Computed values

Ag3Sb [P-3m1] by CHGNet 0.3.0 (machine-learned potential) → average volume per atom 20.7 A^3/atom [observed: Ag3Sb (Pmm2): volume = 18.93 Å³/atom (diffraction)]
TiCrC2 [R-3m] by r²SCAN → average volume per atom 9.2 A^3/atom
cubic BAs [F-43m], -1.5% biaxial strain in the (001) plane by SCAN → average volume per atom 13.3 A^3/atom [observed: unstrained BAs (F-43m): volume = 13.63 Å³/atom (diffraction)]
Ca2Sb [I4/mmm] by LDA → average volume per atom 29.2 A^3/atom [observed: Ca2Sb (I4mm): volume = 30.04 Å³/atom (diffraction)]
inverse perovskite Ti3InC by LDA → average volume per atom 14.4 A^3/atom
AlB2-type TiB2 [P6/mmm] by RPBE → average volume per atom 8.7 A^3/atom [observed: volume = 8.55 Å³/atom (diffraction)]
NaCl-type SrO, (111)-plane biaxial strain: -1% by PBEsol+D3 → average volume per atom 16.4 A^3/atom [observed: unstrained SrO (Fm-3m): volume = 17.19 Å³/atom (298 K, diffraction)]
ZrSiC2 [R3m] by PBE → average volume per atom 13.5 A^3/atom
Cu [Fm-3m], under 4.5 GPa by PBEsol → average volume per atom 11.1 A^3/atom [observed: Cu (Fm-3m) at ambient pressure: volume = 11.60 Å³/atom (diffraction)]
K3AuO [Pm-3m] by r²SCAN → average volume per atom 28.6 A^3/atom [observed: volume = 28.78 Å³/atom (diffraction)]
MgCdS2 [P3m1] by LDA → average volume per atom 22.8 A^3/atom
rock-salt BaS [Fm-3m], -2.4% biaxial strain in the (110) plane by vdW-DF-cx → average volume per atom 31.4 A^3/atom [observed: unstrained BaS (Fm-3m): volume = 32.58 Å³/atom (diffraction)]
zinc-blende InP [F-43m], +1.5% biaxial strain in the (001) plane by PET-MAD-S 1.6 (machine-learned potential) → average volume per atom 26.0 A^3/atom [observed: unstrained InP (F-43m): volume = 25.03 Å³/atom (diffraction)]
1T-SnSe2 [P-3m1] by LDA → average volume per atom 24.5 A^3/atom [observed: volume = 25.74 Å³/atom (diffraction)]
InAlP2 [P3m1] by GFN1-xTB (tight binding) → average volume per atom 23.8 A^3/atom
delafossite CuAlO2 [R-3m], (0001)-plane biaxial strain: -2% by PBEsol → average volume per atom 9.6 A^3/atom [observed: unstrained CuAlO2 (R-3m): volume = 10.04 Å³/atom (diffraction)]